Computed values

Compound	Space group	Case	Functional	Remark	Result	measured
NaNbS2	P6_3/mmc	-0.75% biaxial strain in the (0001) plane	r²SCAN	-	calculated minimum vertical band gap 1.562 eV	-
3C-gallium phosphide	-	+4.5% shear strain between [110] and [001]	PBE+D3(BJ)	without LO-TO splitting	maximum zone-center phonon frequency (no LO-TO splitting) 369 cm^-1	unstrained GaP (zinc blende, F-43m): highest zone-centre phonon 367.3 cm⁻¹ (300 K, Raman scattering)
B2AlAs3	Imm2	-	PBEsol	-	incompressibility 109 GPa	-
VSSe	-	freestanding sheet, on the lattice of TiSSe	LDA	doubtful	mean density of states in a window of roughly ±0.2 eV centred on EF 0.519 states/eV per atom; spin polarization near the Fermi level 19.51 %	-
Ni4TiSiO8	F-43m	-	rigid-ion Morse (force field)	-	V/N 10 A^3/atom	-
RuCu2	Fm-3m	-	WC	-	elastic stiffness coefficient c11 135.3 GPa; elastic stiffness coefficient c12 143.0 GPa; elastic stiffness coefficient c44 -25.33 GPa; highest spin moment of any atom 1.242 Bohr magnetons	-
Ni2InSn	Fm-3m	-	MACE-MPA-0 (machine-learned potential)	-	incompressibility 109 GPa	-
InAlPAs	R3m	-	HSE06@PBE	-	calculated minimum vertical band gap 1.506 eV	-